Formula	Space group	System	measured	Theory	Remark	Calculated band gap [eV]
6H-carborundum	P63mc	at p = 2.5 GPa	SiC (6H, P63mc) at ambient pressure: band gap = 3.0 eV (300 K)	PBEsol+D3(BJ)	-	1.96
orthorhombic CsRb3AuBr3	Amm2	-	-	HSE06	-	4.03
tetragonal K2SiN2	I4/mmm	-	-	HSE06	-	1.85
TiZn5	Cmmm	on the lattice of HfZn5	-	LDA	-	0.00
tetragonal Ca4BiTe2Br	I4/mmm	at p = 1 GPa	-	PBEsol0	-	2.22
monoclinic InAl2Te3	C2/m	-	-	r2SCAN+D3(BJ)	-	1.60
orthorhombic La4CuAu2Ge	Pmm2	-	-	HISS	-	0.00
D019 Ni3In	-	-	band gap = 0 eV (a metal, no gap)	vdW-DF	-	0.00
tetragonal BaAlIn3	I4mm	-	-	HSEsol	-	0.00
SnTiSSe3	P3m1	-	-	optB88-vdW	-	0.00
cubic Sc4Pt4Bi3Sb	P-43m	-	-	r2SCANh	doubtful: the k-mesh, or the interpolation on it, may be too coarse	0.16
monoclinic Ta2NbC2	C2/c	-	-	r²SCAN	-	0.00
monoclinic lutetium digermanate	C2/m	-	-	r2SCAN+D3(BJ)	-	4.53
monoclinic CaMgAsO4F	C2/c	at p = 12 GPa	-	PBEsol	-	4.69
orthorhombic ordered Sn0.25Si0.75O2	Immm	-	-	DD-RSH-CAM+SOC	-	7.66
hexagonal ZrCuIn	P63mc	-	-	HSE06	-	0.00
Sn3S2Se4	Cm	+0.5% biaxial strain in the (001) plane	-	rVV10	-	0.35
BaAgZnIn	R3m	-	-	HSE12s	-	0.00
IrSbP	P21/c	-1.5% biaxial strain in the (001) plane	-	mTASK	-	1.06
rhombohedral ordered Mg0.2Hg0.2Zn0.6Te	R3m	-	-	HSE06	-	1.31
tetragonal ordered RbBa0.5Sr0.5Sb	P-4m2	-	-	HSE06	-	1.46
trigonal SrCu2S2	P-3m1	-	-	DD-RSH-CAM	-	2.77
MoWS6	P4cc	-	-	HSE06+D3	-	1.83
tetragonal Cs2ZnGeTe4	I-42m	-	-	GW (G0W0 from PBE)	-	1.82
monoclinic ZrO2	P21/c	-3.6% uniaxial strain along [010]	unstrained ZrO2 (monoclinic, P21/c): band gap = 5.83 eV (direct)	evGW0@r2SCAN	-	5.78
tetragonal Nb3HfCN3	I4mm	-	-	HSE06	-	0.00
tetragonal KInS2	I-4m2	-	-	HSE06	-	2.65
orthorhombic HgPbTeSe	Pmm2	-	-	r²SCAN	doubtful: the gap is so narrow that the bands may be crossed or inverted	0.09
tetragonal CuGa3As2Te2	P-4m2	(110) biaxial strain, ε = +0.5%	-	HISS	-	1.27
FrYSe2	R-3m	-	-	HSE06	-	2.70
tetragonal YNi2Si2	I4/mmm	-	-	rev-vdW-DF2	-	0.00
orthorhombic W3VC4	Cmm2	-	-	r²SCAN	-	0.00